Computed values

Within PBEsol, ordered Ga0.25Al0.75N [P-43m] (+1.6% biaxial (001) strain at constant perpendicular cell length) is found to have a softest optical mode frequency at q = 0 (negative if unstable) of 240.4 cm-1, an average ε_∞ of 4.992, a long-wavelength refractive index n_∞ averaged over polarisation directions of 2.234 and a double refraction (n_e − n_o) of 0.000.

Within GFN1-xTB (tight binding), BN [P63/mmc] is found to have a softest optical mode frequency at q = 0 (negative if unstable) of 18.84 cm-1.

Within PET-OMat-S (machine-learned potential), MoSiC2 [P3m1] (+1.5% uniaxial strain along [0001]) is found to have a softest optical mode frequency at q = 0 (negative if unstable) of 160.5 cm-1.

Within MACE-MPA-0+D3(BJ) (machine-learned potential), TiSiC2 [P3m1] is found to have a softest optical mode frequency at q = 0 (negative if unstable) of 195.7 cm-1.

Nb3V2N5 [I4/mmm] was studied in PET-OMat-S (machine-learned potential), where its softest optical mode frequency at q = 0 (negative if unstable) equals -85.76 cm-1.

smithsonite (ZnCO3) [R-3c] was studied in r2SCAN, where its softest optical mode frequency at q = 0 (negative if unstable) equals 153.7 cm-1, its average ε_∞ equals 3.237, its long-wavelength refractive index n_∞ averaged over polarisation directions equals 1.799 and its double refraction (n_e − n_o) equals -0.226. Experimentally, ZnCO3 (R-3c) has a refractive index of 1.7 and a size of the birefringence of 0.23 (smithsonite, at 589 nm).

Within r2SCAN, Ga3PAsSb [Imm2] (remark: doubtful: the result may have an error that comes from the set-up or the analysis) is found to have a softest optical mode frequency at q = 0 (negative if unstable) of 19.64 cm-1.

ordered ZnGa0.5Al1.5O4 [Cm] was studied in MACE-MPA-0+D3(BJ) (machine-learned potential), where its softest optical mode frequency at q = 0 (negative if unstable) equals 105.9 cm-1.

In4Sb3P [P-43m] was studied in AM05, where its softest optical mode frequency at q = 0 (negative if unstable) equals 42.21 cm-1.

Within MACE-MPA-0 (machine-learned potential), TiYAl2O6 [R32] is found to have a softest optical mode frequency at q = 0 (negative if unstable) of -225.1 cm-1.

Within PET-OMat-S (machine-learned potential), MgSnN2 [P-6m2] is found to have a softest optical mode frequency at q = 0 (negative if unstable) of 203.5 cm-1.

Within MEAM (force field), MgAl3 [Cmmm] ((001) plane strained biaxially by +3%) is found to have a softest optical mode frequency at q = 0 (negative if unstable) of 118.0 cm-1.

Sr2CaGa3Si3H3 [R3] was studied in PBEsol, where its softest optical mode frequency at q = 0 (negative if unstable) equals 98.16 cm-1.

Si2N2O [Cmc2_1] (uniaxial strain ∥ [100]: -1%) was studied in PBE, where its softest optical mode frequency at q = 0 (negative if unstable) equals 171.3 cm-1.

Na3GaO3 [C2/m] was studied in MACE-MPA-0+D3(BJ) (machine-learned potential), where its softest optical mode frequency at q = 0 (negative if unstable) equals -34.76 cm-1.

Sr2PbSnO6 [P4/mmm] was studied in SevenNet-l3i5 (machine-learned potential), where its softest optical mode frequency at q = 0 (negative if unstable) equals -99.10 cm-1.

Within PBEsol, KTaO3 [Pm-3m] ((001) plane strained biaxially by -1.2%) is found to have a softest optical mode frequency at q = 0 (negative if unstable) of -73.37 cm-1, an average ε_∞ of 5.491, a long-wavelength refractive index n_∞ averaged over polarisation directions of 2.343 and a double refraction (n_e − n_o) of 0.010. Experimentally, unstrained KTaO3 (Pm-3m) has an electronic permittivity of 4.592. Experimentally, unstrained KTaO3 (cubic perovskite, Pm-3m) has a refractive index of 2.24 (at 633 nm, 298 K).

Within PBEsol, scheelite-type HfSiO4 [I41/a] is found to have a softest optical mode frequency at q = 0 (negative if unstable) of 148.6 cm-1.

Within PET-MAD-S 1.6 (machine-learned potential), In2GaAlSb4 [P3m1] is found to have a softest optical mode frequency at q = 0 (negative if unstable) of 31.36 cm-1.

Within PET-OMat-S (machine-learned potential), CoAl3 [P4/mmm] (+2.4% biaxial (001) strain at constant perpendicular cell length) is found to have a softest optical mode frequency at q = 0 (negative if unstable) of 18.13 cm-1.

ordered AlSe0.75S0.25 [P3m1] ((0001) plane strained biaxially by -1%) was studied in PBE+D3(BJ), where its softest optical mode frequency at q = 0 (negative if unstable) equals 23.25 cm-1.

Within GFN1-xTB (tight binding), spinel TiS2 (external pressure of 8 GPa) is found to have a softest optical mode frequency at q = 0 (negative if unstable) of 85.42 cm-1.

Within rev-vdW-DF2, Sn2SeH2 [C2/m] is found to have a softest optical mode frequency at q = 0 (negative if unstable) of 30.44 cm-1.

Within PET-OMAD-S (machine-learned potential), Hf2HgN2 [P4mm] is found to have a softest optical mode frequency at q = 0 (negative if unstable) of -34.27 cm-1.

InOF [Fddd] was studied in PBEsol, where its softest optical mode frequency at q = 0 (negative if unstable) equals -39.23 cm-1.

Zn2PI [P-6m2] was studied in PET-OMAD-S (machine-learned potential), where its softest optical mode frequency at q = 0 (negative if unstable) equals 14.63 cm-1.

SiGe [Imm2] (-2.25% biaxial strain in the (100) plane) was studied in PBEsol, where its softest optical mode frequency at q = 0 (negative if unstable) equals 91.85 cm-1.

HfO2 [Pbca] was studied in PBE, where its softest optical mode frequency at q = 0 (negative if unstable) equals 79.12 cm-1, its average ε_∞ equals 4.829 and its long-wavelength refractive index n_∞ averaged over polarisation directions equals 2.197. Measurements on HfO2 (phase not stated) find an electronic permittivity of 4 (refractive index squared) and a refractive index of 1.95 (infrared).

orthorhombic tridymite (SiO2) [C222_1] ((001) plane strained biaxially by -2%) was studied in PET-OMAD-S (machine-learned potential), where its softest optical mode frequency at q = 0 (negative if unstable) equals 42.69 cm-1.

Within PBEsol, beta-Si3N4 (+1.6% biaxial (0001) strain at constant perpendicular cell length) is found to have a softest optical mode frequency at q = 0 (negative if unstable) of 182.9 cm-1 and an average ε_∞ of 4.358. In experiments on unstrained Si3N4 (P63/m), the electronic permittivity is 4.

PtNiGe [I-4m2] was studied in SevenNet-l3i5 (machine-learned potential), where its softest optical mode frequency at q = 0 (negative if unstable) equals 92.59 cm-1.

Within CHGNet 0.3.0 (machine-learned potential), a sheet of ZnSnCl6 (on the lattice of ZnGeCl6) is found to have a softest optical mode frequency at q = 0 (negative if unstable) of 67.66 cm-1.